DFT results

[r2SCAN0] orthorhombic In2GaAlAs4 in Pmm2, on the lattice of In2GaAlSb4: theoretical Eg^dir = 0.720 eV
[PBEsol+U] tetragonal ordered Hf0.5Zr0.5O2 in P-4m2: theoretical Eg^dir = 4.317 eV
[GW (G0W0@PBE)] trigonal Cu2InAlO4 in P-3m1, on the lattice of Cu2GaAlO4: theoretical Eg^dir = 2.950 eV
[PBE0@PBE] orthorhombic ordered CsCl0.6Br0.4 in Cmmm, +2% uniaxial strain along [010]: theoretical Eg^dir = 6.769 eV
[LDA] 2H-MoTe2 in P6_3/mmc, +2% biaxial strain in the (0001) plane, other dimensions held: theoretical Eg^dir = 0.886 eV [expt.: MoTe2 (P63/mmc): smallest direct gap 1.06 eV (roughly, as the A exciton's energy, at an unstated temperature, by spectroscopic ellipsometry, on exfoliated multilayer flakes)]
[HSE06@PBE] In5AlP4As2 in Cm, +3% biaxial strain in the (001) plane: theoretical Eg^dir = 0.679 eV
[GGA-PBEsol] matlockite (PbFCl) in P4/nmm: theoretical Eg^dir = 3.362 eV [expt.: optical gap 4.59 eV (single crystal, transmission edge)]
[r²SCAN] MgTiS3 in P4mm: theoretical Eg^dir = 1.782 eV
[rSCAN] trigonal La2YLuO6 in P3m1, +1% uniaxial strain along [11-20]: theoretical Eg^dir = 4.004 eV
[HSE] SnSc2Te4, sheet: theoretical Eg^dir = 1.557 eV
[GW (G0W0@PBE)] tetragonal ordered Hf0.5Ti0.5O2 in P-42_1m: theoretical Eg^dir = 3.992 eV
[HSE06@PBE] tetragonal ZrSnSe4 in I-4, +4.5% biaxial strain in the (110) plane: theoretical Eg^dir = 1.601 eV
[LDA] hexagonal Li3As in P6_3/mmc, on the lattice of Li3P: theoretical Eg^dir = 2.041 eV
[PBEsol+SOC] cubic Pb2SnTiO6 in Fm-3m, at 3 GPa: theoretical Eg^dir = 2.309 eV
[GW (G0W0@PBE)] MgZn2O3 in P3m1: theoretical Eg^dir = 2.939 eV [expt.: MgZn2O3 (alloy, P63mc): band gap 3.99 eV (film, optical transmission)]
[HSE06@PBE] cubic Li6NBr3 in Fm-3m, at 8 GPa: theoretical Eg^dir = 3.723 eV